DFT results

- cuprite red copper oxide: DFT-PBEsol lowest ω_opt(Γ) (< 0 if imaginary) 64.57 cm^-1
- ScNbB4 [P6/mmm, hexagonal]: DFT (LDA) electronic density of states near the Fermi level (within about 0.2 eV) 0.155 states/eV per atom
- Ga5PAs4 [R3m, rhombohedral]: GFN1-xTB (tight binding) V/N 23.7 A^3/atom
- SrCaTi2O6 [I-42m, tetragonal], (001) in-plane biaxial strain of +1.6%: rigid-ion Morse (force field) energy difference ΔE with respect to the unstrained lattice 4.567 meV/atom, mean biaxial stress (tension positive) 3.837 GPa
- GeBi2SeTe3 [Imm2], at 3 GPa: HSE03 (remark: doubtful: the gap is so narrow that the bands may be crossed or inverted) computed minimum direct band gap 0.143 eV
- β-indium(II) selenide: PBEsol0 computed band gap 1.60 eV; vs experiment: band gap = 1.34 eV (as the energy of the lowest free exciton, at 17 K, by optical absorption, on a single crystal)
- chalcopyrite copper thiogallate: DFT (r2SCAN) V/N 18.6 A^3/atom; vs experiment: volume = 18.72 Å³/atom (diffraction)
- NiCuAl2 [P4/mmm, tetragonal], (100) in-plane biaxial strain of +1%: DFT (r2SCAN) V/N 12.4 A^3/atom
- AuPbO2 [P63/mmc], +1.6% uniaxial strain along [0001]: MS2 electronic density of states near the Fermi level (within about 0.2 eV) 0.368 states/eV per atom
- TiMoSi2 [Pmc21, orthorhombic], (100) in-plane biaxial strain of +2.25%: DFT-PBE a-axis length 3.784 Å, unit-cell parameter b 4.989 Å, lattice parameter c 6.243 Å, D_calc 5.636 g cm⁻³, average nearest-neighbour interatomic distance 2.502 Å, shortest Ti–X distance (X in the first shell) 2.573 Å
- Rb5Cd2As3 [I4/mmm, tetragonal]: DFT-PBEsol V/N 32.2 A^3/atom
- Mg2SmNd [Fm-3m, cubic], constrained to the Li2SmNd lattice: DFT (r2SCAN) electronic density of states near the Fermi level (within about 0.2 eV) 3.624 states/eV per atom, mean magnitude of the group velocity on the Fermi surface 0.881 10⁵ m/s, electron spin polarization in an energy window around EF 78.02 %, maximum site-projected spin moment 5.841 μ_B
- SnSiO4 [P21, monoclinic], (001) in-plane biaxial strain of +1%: MACE-MPA-0+D3(BJ) (machine-learned potential) energy difference ΔE with respect to the unstrained lattice 0.402 meV/atom, mean biaxial stress (tension positive) 0.360 GPa
- SrCaRe2Bi4 [P4mm, tetragonal]: DFT-PBE formation enthalpy 0.10 eV/atom
- Ti3SnO8 [Immm]: LDA+U computed band gap 1.86 eV
- MnFe4Ni11 [Cm, monoclinic], (010) in-plane biaxial strain of -1.2%: MACE-MPA-0 (machine-learned potential) V/N 11.2 A^3/atom
- CrFeCl4 [Cm], +2.4% biaxial strain in the (001) plane, other dimensions held: rev-vdW-DF2 average nearest-neighbour interatomic distance 2.435 Å, shortest Fe–X distance (X in the first shell) 2.472 Å, longest Fe–X distance (X = first-shell neighbor) 2.533 Å
- Ga2TeSe [P-6m2, hexagonal], ordering with P-6m2 symmetry, 5% of pairs unlike: PBE+D3(BJ) computed band gap 0.38 eV; vs experiment: GaTe0.5Se0.5 (alloy, monoclinic, C2/m): band gap = 1.8 eV (nanostructure, photoluminescence)
- AuAlSbCl [R3m, rhombohedral], under 1.5 GPa pressure: vdW-DF V/N 25.6 A^3/atom
- PbSn3O4, two-dimensional crystal: WC computed band gap 2.56 eV
- Mg2MnOsO6 [P21/c, monoclinic]: PBE+U net magnetic moment μ 0.00 μ_B/atom
- MoSiC2 [P63mc, hexagonal], +2% [0001] uniaxial strain: DFT-PBE electronic density of states near the Fermi level (within about 0.2 eV) 0.445 states/eV per atom
- cubic CsPbF3 [Pm-3m]: DFT-PBEsol hole conductivity effective mass (directional harmonic mean) 0.317 mₑ
- Cs2LiInI6 [P4/mmm, tetragonal], under 0.5 GPa pressure: DFT-PBE (remark: doubtful) electronic density of states near the Fermi level (within about 0.2 eV) 0.234 states/eV per atom
- Li2NbAsO6 [R3, rhombohedral]: PW91 computed minimum direct band gap 3.083 eV
- Hf3Ge3N8 [R3, rhombohedral]: PET-OMat-S (machine-learned potential) C44 42.86 GPa, Poisson's ratio (Hill) 0.415, speed of sound (longitudinal, polycrystalline) 4.938 km s⁻¹, transverse wave speed cT in a polycrystalline solid 1.877 km s⁻¹, θD^el 265.3 K
- bismuth iron oxide (BiFeO3) [R3c, rhombohedral], (0001) in-plane biaxial strain of +1.5%: DFT-PBEsol (remark: not the ground state) a-axis length 5.542 Å, lattice parameter c 13.18 Å, D_calc 8.892 g cm⁻³, average nearest-neighbour interatomic distance 2.044 Å, shortest Bi–X distance (X in the first shell) 2.376 Å, longest Bi–X distance (X = first-shell neighbor) 2.447 Å; vs experiment: unstrained BiFeO3 (R3c): density = 8.31 g/cm³ (polycrystal, pycnometer); unstrained BiFeO3 (rhombohedrally distorted perovskite, R3c): a = 5.571, c = 13.868 Å (single crystal, 300 K, hexagonal setting, single-crystal X-ray diffraction)
- ZrWS3Se [P3m1, trigonal]: GFN1-xTB (tight binding) (remark: doubtful: it relaxed to a cell whose proportions differ from the given one's by over 8%) V/N 19.4 A^3/atom
- diamond-cubic germanium: DFT (LDA) incompressibility 72 GPa; vs experiment: bulk modulus = 77.8 GPa (single crystal, 298 K, from single-crystal stiffnesses)
- B1 rubidium bromide: DFT-PBEsol V/N 40.1 A^3/atom; vs experiment: volume = 40.65 Å³/atom (diffraction)
- tetragonal PbTiO3 [P4mm]: PBE0 computed band gap 3.95 eV
- Fe7Co [P2/m, monoclinic], biaxially strained by +1.6% in the (100) plane, cell otherwise fixed: MACE-MPA-0 (machine-learned potential) energy difference ΔE with respect to the unstrained lattice 9.345 meV/atom, mean biaxial stress (tension positive) 7.657 GPa